Computed values

According to PBE+D3(BJ), Cl4 Hf1 (#13) (-1% uniaxial deformation along [100]) has a calculated direct band gap of 4.004 eV. At the GGA-PBEsol level, α-PbO2-type TiO2 (+1% uniaxial deformation along [001]) shows an energy difference ΔE with respect to the unstrained lattice of 0.826 meV/atom and a longitudinal stress in uniaxial tension (+) or compression (−) of 2.661 GPa. At the PET-MAD-S 1.6 (machine-learned potential) level, In2Ga5As7 (P1) (-2.4% biaxial strain in the (100) plane) shows an energy difference ΔE with respect to the unstrained lattice of 10.62 meV/atom and an avg. in-plane stress (+ = tension) of -3.056 GPa. According to LDA, Cl1 O3 Rb1 (#160) has an atomic volume of 15.4 Å^3/atom. When Cl1 O3 Rb1 (R3m) is measured, the volume is 17.51 Å³/atom (diffraction). At the GGA-PBE level, Ag1 Ir1 Mo4 Pt2 (#25) shows a calculated Eg of 0.00 eV. At the PBE+D3(BJ) level, Ba2 F8 Pb1 Sn1 (#99) shows a CBM effective mass of 0.64 m_0. According to GGA-PBE, ordered Ga0.75Al0.25 (#139) (P = 8 GPa) has a mean density of states in a window of roughly ±0.2 eV centred on EF of 0.394 states/eV per atom and an average electron speed at the Fermi level of 14.84 10⁵ m/s. At the PBE+D2 level, Ga1 N2 Y1 (#156) (remark: doubtful) shows a hole effective mass (harmonic mean over directions) of 1.667 m_0. According to PBE+D3(BJ), simple cubic Se (P = 4.5 GPa) has an atomic volume of 20.6 Å^3/atom. Experiment gives Se (P21/c) at ambient pressure a volume of 30.13 Å³/atom (diffraction). According to GGA-PBEsol, CrVAsP (P3m1) (at 1.5 GPa) has a mean density of states in a window of roughly ±0.2 eV centred on EF of 0.537 states/eV per atom and an average electron speed at the Fermi level of 2.873 10⁵ m/s. At the MACE-MPA-0 (machine-learned potential) level, Al1 Co1 Mo2 (#216) shows a bulk modulus of 227 GPa. At the PET-OMAD-S (machine-learned potential) level, a nanosheet of Re1 Se4 W1 (biaxial in-plane strain ε = +2.4%) shows an energy difference ΔE with respect to the unstrained lattice of 15.56 meV/atom and a mean normal membrane stress (tension positive) of 3.138 N/m.